DFT-PBEsol predicts that a neutral S-on-Se antisite (S$_\text{Se}$) in Tl$_{3}$AsSe$_{2}$S in Cm (28 atoms per supercell) has a computed width of the largest electronic gap close to E$_{F}$ of 0.872 eV and a computed HOMO-LUMO gap of 0.872 eV.
DFT (LDA) gives Mo2SSe3 in P3m1 a computed width of the largest electronic gap close to E$_{F}$ of 0.449 eV and a computed HOMO-LUMO gap of 0.449 eV.
SCAN predicts that Mg$_{2}$CaAs$_{2}$ in P-3m1 has a computed width of the largest electronic gap close to E$_{F}$ of 1.603 eV and a computed HOMO-LUMO gap of 1.603 eV.
PBE0@PBE gives Ga$_{4}$InN$_{5}$ in R3m a computed width of the largest electronic gap close to E$_{F}$ of 2.242 eV and a computed HOMO-LUMO gap of 2.242 eV. Measurements on Ga4InN5 (alloy, P63mc) find a band gap of 2.66 eV (film, 45 nm, band-edge photoluminescence peak).
PBEsol0 predicts that Cd$_{10}$SSe$_{9}$ in P1 has a computed width of the largest electronic gap close to E$_{F}$ of 2.087 eV and a computed HOMO-LUMO gap of 2.087 eV.
PBE+D3(BJ) predicts that Mo$_{2}$S$_{2}$SeTe in P3m1 has a computed width of the largest electronic gap close to E$_{F}$ of 0.316 eV and a computed HOMO-LUMO gap of 0.316 eV.
TPSS gives MoSSe in P-6m2 a computed width of the largest electronic gap close to E$_{F}$ of 0.652 eV and a computed HOMO-LUMO gap of 0.652 eV. As measured, MoSSe (P3m1) has an optical gap of 1.78 eV (film, 1 layer, 0 K, photoluminescence of the neutral exciton).
optB88-vdW predicts that Ga2AlN3 in P3m1 has a computed width of the largest electronic gap close to E$_{F}$ of 2.510 eV and a computed HOMO-LUMO gap of 2.510 eV. In the lab, Ga2AlN3 (alloy, P63mc) shows a band gap of 4.09 eV (film, photoluminescence peak).
HSEsol predicts that neutral interstitial Li (Li$_\text{i}$) in PaYO$_{4}$ in I4$_{1}$/amd (24 atoms per supercell) has a computed width of the largest electronic gap close to E$_{F}$ of 4.709 eV and a computed HOMO-LUMO gap of 0.000 eV.
r2SCAN+D3(BJ) gives H substituting for F in Cs3AlF6 in Fm-3m (1 in 24) a computed width of the largest electronic gap close to E$_{F}$ of 5.471 eV and a computed HOMO-LUMO gap of 5.471 eV.
DFT-HSE06 predicts that a neutral S vacancy (V$_\text{S}$) (next to 3 Hg and 1 Zn) in ZnHgS$_{2}$ in R3m (28 atoms per supercell) has a computed width of the largest electronic gap close to E$_{F}$ of 2.362 eV and a computed HOMO-LUMO gap of 2.362 eV.
DFT-PBEsol gives CsRbIn2Te4 in C2 a computed width of the largest electronic gap close to E$_{F}$ of 1.489 eV and a computed HOMO-LUMO gap of 1.489 eV.
DFT-r2SCAN predicts that C substituting for N (site 3 of 4) in Y6InAlN8 in C2/m (6.25% C) (remark: doubtful) has a computed width of the largest electronic gap close to E$_{F}$ of 0.440 eV.
HSE06@PBE predicts that a neutral O vacancy (V$_\text{O}$) (site 3 of 4) in SnGe$_{2}$SiO$_{8}$ in Imm2 (36 atoms per supercell) has a computed width of the largest electronic gap close to E$_{F}$ of 2.938 eV and a computed HOMO-LUMO gap of 2.938 eV.
revPBE gives a neutral Al vacancy (V$_\text{Al}$) (site 2 of 2) in strontium dialuminate in C2/c (24 atoms per supercell) a computed width of the largest electronic gap close to E$_{F}$ of 3.690 eV and a computed HOMO-LUMO gap of 0.158 eV. Measurements on SrAl4O7 (C2/c) find an optical gap of 5.11 eV (powder, doped with 15% Dy3+, combustion synthesis, UV absorption).
DFT (LDA) predicts that ScSb$_{3}$Se$_{4}$Te$_{2}$ in Cm has a computed width of the largest electronic gap close to E$_{F}$ of 0.575 eV and a computed HOMO-LUMO gap of 0.575 eV.
DFT-PBEsol predicts that N substituting for O (next to 1 Ga) in Sc2InGaO6 in Cm (1 in 18) has a computed width of the largest electronic gap close to E$_{F}$ of 1.387 eV and a computed HOMO-LUMO gap of 0.604 eV.
DFT-PBEsol gives Cd$_{6}$SSe$_{5}$ in R3 a computed width of the largest electronic gap close to E$_{F}$ of 0.608 eV and a computed HOMO-LUMO gap of 0.608 eV.
HSE06@PBE predicts that antimony sulfide iodide in Pnma has a computed width of the largest electronic gap close to E$_{F}$ of 2.276 eV and a computed HOMO-LUMO gap of 2.276 eV. Measurements on it find a band gap of 1.89 eV (paraelectric orthorhombic Pnma, single crystal, 300 K, optical absorption spectroscopy).
DFT-HSE06 predicts that chromium silicon tritelluride in R-3 has a computed width of the largest electronic gap close to E$_{F}$ of 0.772 eV, a computed HOMO-LUMO gap of 0.772 eV and a largest on-site spin moment of 3.486 μ_B. As measured, it has a band gap of 0.4 eV (layered rhombohedral R-3, single crystal, 300 K, UV-visible absorption) and an ordered moment of 2.86 μB (layered rhombohedral, single crystal, for Cr, 2 K, dc magnetization).
HSEsol gives MgCaC$_{2}$N$_{4}$ in C2/m a computed width of the largest electronic gap close to E$_{F}$ of 4.762 eV and a computed HOMO-LUMO gap of 4.762 eV.
DFT-PBEsol predicts that a neutral H vacancy (V$_\text{H}$) in MgSr$_{2}$H$_{6}$ in P-3m1 (27 atoms per supercell) has a computed width of the largest electronic gap close to E$_{F}$ of 1.407 eV and a computed HOMO-LUMO gap of 0.392 eV.
PBE0 predicts that C substituting for N (next to 3 Al and 1 Sc) in ScGaAl2N4 in Pm (under +3% of biaxial strain in the (010) plane ({11-20} on the underlying hexagonal axes), 1 in 16) (remark: doubtful) has a computed width of the largest electronic gap close to E$_{F}$ of 2.674 eV.
HSE06@PBE predicts that a neutral Ga-on-In antisite in Ga2AlInO6 in R3 (40-atom cell) has a computed width of the largest electronic gap close to E$_{F}$ of 3.897 eV and a computed HOMO-LUMO gap of 3.897 eV.